{"compound": "trigonal Al6N5P", "space_group": "P31m, No. 157", "system": "-2.4% biaxial strain in the (0001) plane", "method": "GGA-PBEsol", "energy relative to the unstrained cell [meV/atom]": 17.06, "mean in-plane stress, positive in tension [GPa]": -9.989}
{"compound": "V2NbSi2", "space_group": "P4/mbm", "method": "HSE12", "volume [Å³/atom]": 13.7}
{"compound": "monoclinic ordered Ba2ZnAs1.5P0.5", "space_group": "Cm, No. 8", "method": "PET-MAD-S 1.6+D3(BJ) (machine-learned potential)", "bulk modulus [GPa]": 45}
{"compound": "trigonal PtMoTe4", "space_group": "P-3m1, No. 164", "method": "r²SCAN+rVV10", "volume [Å³/atom]": 26.5}
{"compound": "rhombohedral ordered Hg0.2Zn0.8S0.2Se0.8", "space_group": "R3m, No. 160", "system": "+1% biaxial strain in the (10-10) plane, other dimensions held", "method": "GGA-PBEsol", "remark": "without LO-TO splitting", "top optical phonon [cm-1]": 305}
{"compound": "monoclinic ordered Sn0.5Ge0.5Se2", "space_group": "C2, No. 5", "method": "HSE06 hybrid DFT", "lowest optical phonon at the zone centre (negative if imaginary) [cm⁻¹]": 48.42}
{"compound": "B2 LaMg", "space_group": "Pm-3m, No. 221", "method": "HSE06 hybrid DFT", "volume [Å³/atom]": 31.4, "experimental value": "volume 31.29 Å³/atom (diffraction)"}
{"compound": "cubic SiCl4", "space_group": "I-43m, No. 217", "method": "HSE06+D3", "calculated smallest direct gap [eV]": 7.675}